DFT results

HSE06 predicts that a (110) slab of CO4Si (C2221) (thickness t = 13.5 Å) has a valence band maximum below the vacuum level of 10.03 eV.
PBE0@PBE gives BCsSe3 (P21/c) a theoretical bandgap of 3.32 eV.
PBEsol gives a (100) slab of B2Co2La (I4/mmm) (thickness t = 3.6 Å) a theoretical bandgap of 0.00 eV. Measurements on bulk B2Co2La (I4/mmm) find a band gap of 0 eV (metallic, no gap).
r2SCAN gives C5HfTa4 (C2/m) a theoretical bandgap of 0.00 eV.